Formula	Symmetry	Case	Functional	Remark	Result	expt.
orthorhombic TiRhPtAu	Pmmm, orthorhombic	-	HSE06	without LO-TO splitting	highest zone-center phonon 213 cm-1	-
monoclinic Ga2BAlN3As	Pm, monoclinic	-	r2SCAN	-	electron effective mass 0.23 m_e	-
rhombohedral ordered AgSn0.5Ge0.5Br3	R3, rhombohedral	-	HSE06	-	lowest optical phonon at the zone centre (negative if imaginary) 18.84 cm⁻¹	-
monoclinic Sc2S3	C2/m, monoclinic	[010] axis strained uniaxially by -0.75%	r2SCAN	without LO-TO splitting	highest zone-center phonon 377 cm-1	-
Ni3InSn2	P6/mmm	+3% biaxial strain in the (0001) plane	PET-OMat-S (machine-learned potential)	-	energy relative to the unstrained cell 18.72 meV/atom; mean in-plane stress, positive in tension 5.295 GPa	-
monoclinic ordered Rb0.5K0.5O3	C2/m, monoclinic	-	vdW-DF3-opt2	-	volume 16.6 Å³/atom	-
orthorhombic Ge2As2O	Cmc21, orthorhombic	-	PBEsol	-	electron effective mass 0.27 m_e	-
trigonal Ga3AlN3As	P3m1, trigonal	-	HSE06	-	volume 13.6 Å³/atom	-
rhombohedral ordered Ga0.25Al0.75N	R3m, rhombohedral	+1% biaxial strain parallel to (0001)	GW (G0W0 from PBE)	-	calculated smallest direct gap 4.460 eV	Ga0.25Al0.75N (alloy, wurtzite, P63mc): band gap = 5.25 eV (film, 300 K, deep-UV photoluminescence)
monoclinic ordered W0.75Mo0.25N	Pm, monoclinic	-	PBEsol	-	bulk modulus 311 GPa	-
rhombohedral ordered CdSe0.2Te0.8	R3m, rhombohedral	-3% biaxial strain parallel to (0001)	r2SCAN0	-	calculated smallest direct gap 2.039 eV; energy relative to the unstrained cell 15.28 meV/atom; mean in-plane stress, positive in tension -2.487 GPa	unstrained CdSe0.2Te0.8 (alloy, F-43m): band gap = 1.43 eV (photoluminescence)
InVO4	Cmcm	+1.5% biaxial strain in the (100) plane, other dimensions held	PBEsol	without LO-TO splitting	highest zone-center phonon 924 cm-1	unstrained InVO4 (Cmcm): highest zone-centre phonon = 918 cm⁻¹ (Raman)